DFT results

Q: What does hybrid DFT (HSE06) give for InGaTe5 in I-4?
A: The calculated E_g is 1.38 eV.

When bulk KO3Cl (P21/m) is measured, the band gap is 8.0 eV (reflection and photoemission yield spectra).
Q: What does HSE06@PBE give for a (11-20)-oriented high-pressure rhombohedral KO3Cl surface (11.4 Å thick layer)?
A: The calculated E_g is 6.75 eV.

Q: What does DFT (PBEsol) give for a (110)-oriented rock-salt ScBi surface in Fm-3m, #225 (12.6 Å thick layer)?
A: The calculated E_g is 0.00 eV.

Task: estimate the DFT (LDA) result for a sheet of MoSeTe in P63mc (1 layer).
Answer: calculated E_g 1.28 eV

Task: estimate the HSE06@PBE result for NbOBrI in C2.
Answer: calculated E_g 1.56 eV

Measurements on TaSe2 (P63/mmc) find a band gap of 0 eV (2H, a metal, no gap).
Q: What does r2SCAN+D3(BJ)-ATM+SOC give for TaSe2 in P63/mmc?
A: The calculated E_g is 0.00 eV.

Q: What does HSE06@PBE give for the (110) surface of BaWO4 in I41/amd (8.5 Å film)?
A: The calculated E_g is 6.09 eV.

Q: What does HSE06@PBE give for Ba2SrZr3O9 in P-3m1, #164?
A: The calculated E_g is 5.03 eV.

In the lab, SiO2 (P42/mnm) shows an optical gap of 8.75 eV (single crystal, 290 K, optical absorption threshold).
Q: What does hybrid DFT (HSE06) give for stishovite (SiO2) in P42/mnm, #136?
A: The calculated E_g is 7.62 eV.

Q: What does PBE+D3(BJ) give for Ba2H3NO6 in P-62m?
A: The calculated E_g is 2.79 eV.

Task: estimate the rSCAN result for Al5Ga3P7Sb in Cm, #8.
Answer: calculated E_g 0.75 eV

Q: What does DFT (PBEsol) give for SrEuGe4 in I-4m2, #119?
A: The calculated E_g is 0.00 eV.

In experiments on bulk CdSe (sphalerite, F-43m), the band gap is 1.7 eV (300 K, direct).
Task: estimate the HSE06@PBE result for a (110)-oriented zinc-blende CdSe surface (6.5 Å thick layer).
Answer: calculated E_g 2.27 eV

Task: estimate the revPBE result for a (100)-oriented AuCuSn2 surface in Pnnm, #58 (10.5 Å thick layer).
Answer: calculated E_g 0.00 eV

Q: What does vdW-DF2 give for a sheet of WMoSe3Te in C2/m, #12 (2L)?
A: The calculated E_g is 0.91 eV.

Experiment gives In0.5Ga0.5N (alloy, wurtzite, P63mc) a band gap of 1.75 eV (film, 295 K, optical absorption).
Task: estimate the HSE06@PBE result for a (010)-oriented InGaN2 surface in Cm, #8 (5.0 Å thick layer).
Answer: calculated E_g 1.66 eV